Computed values

* monoclinic Ba3GaPd3Si2Zn3 [No. 8]: PBEsol bulk modulus K 57 GPa
* orthorhombic Ag2YZr [No. 38]: PBEsol VRH Poisson's ratio 0.398, polycrystalline longitudinal elastic wave velocity v_l 3.754 km/s, transverse elastic wave velocity in the polycrystal 1.549 km/s, Debye temperature derived from elastic moduli 188.5 K
* hexagonal S2Se2TiW [No. 187], with the lattice vectors of WNbS2Se2: rVV10 (remark: without LO-TO splitting) maximum zone-center phonon frequency (no LO-TO splitting) 391 1/cm
* monoclinic As3Hf3NP2Zr3 [No. 8]: PBEsol average DOS within approximately ±0.4 eV of the Fermi level 0.181 states/eV per atom, G_Hill 93.69 GPa, E_VRH 232.9 GPa, maximum phonon frequency at Γ (simulation cell) 429.9 1/cm, formation energy referenced to the R3m phases of HfZrAsP and HfZrAsN 42.24 meV per atom, VRH Poisson's ratio 0.243
* rhombohedral B2Ga3P3Sb2 [No. 160], biaxial ε_∥ = +1%, (0001) plane: PBEsol lowest q = 0 optical phonon frequency ν_opt (minus sign if imaginary) 37.72 1/cm
* KSr2AsO [P4/mmm]: SevenNet-l3i5+D3(BJ) (machine-learned potential) ΔE_f -1.56 eV atom⁻¹
* orthorhombic MoPt2 [No. 71], uniaxial ε_[100] = -1.5%, ε_⊥ = 0: HSE06 lowest q = 0 optical phonon frequency ν_opt (minus sign if imaginary) 115.3 1/cm
* In2GaAsPSb [P1]: HSE06 formation energy referenced to the Cm phases of In2GaAs2Sb and In2GaP2Sb -4.410 meV per atom
* ScAlBi2O6 [Cm]: sX-LDA calculated bandgap 3.08 eV
* orthorhombic AsBe4K4P3 [No. 44]: HSE12 lowest q = 0 optical phonon frequency ν_opt (minus sign if imaginary) 80.25 1/cm
* tetragonal Co4Pd5 [No. 139]: MACE-MPA-0 (machine-learned potential) elastic stiffness c44 110.6 GPa, VRH Poisson's ratio 0.323, polycrystalline longitudinal elastic wave velocity v_l 5.076 km/s, transverse elastic wave velocity in the polycrystal 2.596 km/s, Debye temperature derived from elastic moduli 361.9 K
* La3CoSn [Pm-3m]: OFR2 average DOS within approximately ±0.2 eV of the Fermi level 0.715 states/eV per atom
* tetragonal Al3CoRu2 [No. 123]: r2SCAN cell parameter a 2.940 angstrom, c 8.793 angstrom, mass per unit volume 7.471 g/cc, average nearest-neighbor distance 2.533 angstrom
* Ta2Si [I4/mcm], +2.4% biaxial strain in the (110) plane: r2SCAN V/N 16.5 Å^3/atom
* monoclinic Mg4N6NbTa [No. 8], biaxial ε_∥ = +0.8%, (100) plane: HSE06 calculated minimum direct band gap 4.017 eV
* tetragonal As2CsMg2Rb [No. 99]: r2SCAN hole eff. mass (directional harmonic avg.) 0.674 m₀
* tetragonal Al2Ru3W [No. 123]: r2SCAN average DOS within approximately ±0.4 eV of the Fermi level 0.480 states/eV per atom
* triclinic BLiMgO3 [No. 2]: PBEsol transverse elastic wave velocity in the polycrystal 4.305 km/s, Debye temperature derived from elastic moduli 673.7 K
* hexagonal Cu2Sr [No. 191]: HSE06 elastic stiffness c13 28.44 GPa, elastic stiffness c33 48.94 GPa, elastic stiffness c44 23.18 GPa, VRH Poisson's ratio 0.293, polycrystalline longitudinal elastic wave velocity v_l 3.638 km/s, transverse elastic wave velocity in the polycrystal 1.969 km/s
* monoclinic Br3CaPZn2 [No. 6]: DD-RSH-CAM calculated bandgap 3.68 eV
* tetragonal AlLiO4Si [No. 82]: PBEsol (remark: without LO-TO splitting) maximum zone-center phonon frequency (no LO-TO splitting) 929 1/cm
* Bi2O2Se [I4/mmm], +3% biaxial strain in the (100) plane: HISS calculated minimum direct band gap 2.127 eV, strain energy E_s 15.73 meV per atom, mean in-plane normal stress in the tension-positive convention 4.475 GPa
* monoclinic AlRbTe2 [No. 15]: LDA ΔE_f -0.81 eV atom⁻¹
* scheelite-type BaMoO4 [No. 88]: PET-OMAD-S (machine-learned potential) bulk modulus K 60 GPa [experiment: bulk modulus 56 GPa (scheelite, high-pressure synchrotron powder X-ray diffraction)]
* orthorhombic O4SnSr2 [No. 64]: PBEsol calculated minimum direct band gap 3.159 eV [experiment: optical gap 4.6 eV (roughly, at an unstated temperature, by optical absorption)]
* monoclinic S5Sb4Te [No. 12]: AM05 average DOS within approximately ±0.2 eV of the Fermi level 0.048 states/eV per atom
* CaAg2GeS4 [I222], -0.75% uniaxial strain along [100]: evGW0@r2SCAN calculated minimum direct band gap 2.235 eV
* monoclinic CsF5K2Rb2 [No. 12]: PBEsol average electronic part of the relative permittivity 2.175, static refractive index n(0) averaged over directions 1.475
* monoclinic Pb4S2SeTe [No. 8]: PBEsol ΔE_f -0.37 eV atom⁻¹
* Ti6AlSiC4 [P-6m2]: HSE06 calculated bandgap 0.00 eV
* Ruddlesden-Popper Ba2O4Sn [No. 139], under +3% shear between [001] and [100]: LDA strain energy E_s 2.141 meV per atom, shearing stress 1.426 GPa
* rhombohedral CrMo2O6V [No. 146]: HSE12s average DOS within approximately ±0.2 eV of the Fermi level 0.340 states/eV per atom